First-principles data

According to CHGNet 0.3.0 (machine-learned potential), trigonal tellurium in P3₁21, No. 152 (remark: doubtful: it relaxed to a cell whose proportions differ from the given one's by over 8%) has a lowest optical phonon at the zone centre (negative if imaginary) of 19.30 cm⁻¹.

According to revPBE, HfSn₂GeO₈ in Cm, No. 8 has a calculated band gap of 1.9 eV.

According to r2SCAN+rVV10, NbCrSi in P6̄2m, No. 189 (using the NbCrGe cell parameters) has a calculated band gap of 0.0 eV.

At the RPBE level, WIr in P4/mmm, No. 123 (remark: without LO-TO splitting) shows a highest zone-center phonon of 146 cm⁻¹.

According to SevenNet-0 (machine-learned potential), NaPbAs in P4₂/mmc, No. 131 has a volume of 32 Å³ per atom.

According to WC, Li₄NCl in R3̄m, No. 166 (ε_biax = -2% in the (0001) plane) has a calculated band gap of 1.6 eV.

According to PBE, CsLaS2 in R-3m (+3% biaxial strain in the (0001) plane) (remark: without LO-TO splitting) has a highest zone-center phonon of 226 cm⁻¹.

According to PBEsol, ordered Lu₂CTe₀.₅Se₀.₅ in R3m, No. 160 has a density of 7.921 g/cm³, a mean distance to the nearest neighbour of 2.368 Å, a lattice constant a of 3.926 Å, a lattice constant c of 87.66 Å and a mean distance from the Lu site to its first shell of neighbours of 2.304 Å.

According to PBEsol, t-hafnium oxide (-1.5% strain applied along the [001] axis) has a lattice constant a of 3.558 Å, a lattice constant c of 5.054 Å, a density of 10.92 g/cm³, a mean distance to the nearest neighbour of 2.064 Å, a shortest distance from Hf to its first shell of neighbours of 2.064 Å and a longest distance from Hf to its first shell of neighbours of 2.064 Å. When unstrained HfO2 (phase not stated) is measured, the density is 10.108 g/cm³ (X-ray diffraction).

At the rev-vdW-DF2 level, PbGeO₂ in Cm, No. 8 (using the SnGeO₂ cell parameters) shows an electron effective mass of 0.47 electron masses.

At the PBEsol level, ordered InAl₀.₅Ga₀.₅NAs in Fmm2, No. 42 shows a density of 5.717 g/cm³, a mean distance to the nearest neighbour of 2.130 Å, a lattice constant a of 6.712 Å, a lattice constant b of 7.870 Å, a lattice constant c of 11.09 Å and a mean distance from the N site to its 4 nearest neighbours of 2.091 Å.

At the MACE-MPA-0 (machine-learned potential) level, WCrO₄ in Cmmm, No. 65 (+1% strain applied along the [001] axis) (remark: doubtful: it relaxed to a cell whose proportions differ from the given one's by over 8%) shows a volume of 11 Å³ per atom.

At the PBE level, V2MnCoAs2 in R3m (-1.5% biaxial strain in the (11-20) plane) shows an energy relative to the unstrained cell of 6.458 meV/atom and a mean in-plane stress, positive in tension of -5.051 GPa.

According to HSE06@PBE, an ultrathin sheet of boron arsenide has a calculated band gap of 1.2 eV.

At the PBEsol level, WNb₂Mo₃Co₇ in R3m, No. 160 (ε_biax = +1.5% in the (112̄0) plane) shows a magnetic moment of 0.1 μB per atom.

According to MACE-MPA-0 (machine-learned potential), iridium monosilicide in Pm3̄m, No. 221 has a volume of 13 Å³ per atom. As measured, IrSi (Pnma) has a volume of 13.99 Å³/atom (diffraction).

According to PBE+U, NaLuCo2F8 in I422 has a magnetic moment of 0.0 μB per atom.

According to PBE, MnFe₃ in P2/m, No. 10 has a lattice constant a of 2.433 Å, a lattice constant b of 4.016 Å, a lattice constant c of 4.707 Å, a density of 8.149 g/cm³, a mean distance to the nearest neighbour of 2.433 Å and a β of the conventional cell of 99.71 °.

At the PBEsol level, CoAgIr in Imm2, No. 44 shows a magnetic moment of 0.7 μB per atom.

At the PBEsol level, zinc telluride in P6₃mc, No. 186 (P = 6 GPa) shows a lattice constant a of 4.153 Å, a lattice constant c of 20.41 Å, a density of 6.308 g/cm³, a mean distance to the nearest neighbour of 2.544 Å, a shortest distance from Zn to its first shell of neighbours of 2.542 Å and a longest distance from Zn to its first shell of neighbours of 2.553 Å. Experiment gives ZnTe (F-43m) at ambient pressure a density of 5.64 g/cm³ (300 K).

At the PET-OMat-S (machine-learned potential) level, Zr₂MoN₃ in P3̄m1, No. 164 (-2.4% strain applied along the [0001] axis) shows a volume of 11 Å³ per atom.

According to r2SCAN, α-zirconium (+3% biaxial strain in (101̄0), no Poisson relaxation) has a density of states within about 0.2 eV of the Fermi level of 0.906 states/eV per atom, an energy relative to the unstrained cell of 28.23 meV/atom and a mean in-plane stress, positive in tension of 6.158 GPa.

According to PBE, Ni2MnHg in Fm-3m has a lowest optical phonon at the zone centre (negative if imaginary) of 155.7 cm⁻¹.

At the GLLB-SC level, corundum-type indium oxide (remark: doubtful) shows a hole mass (harmonic mean over directions) of 1.430 m_e.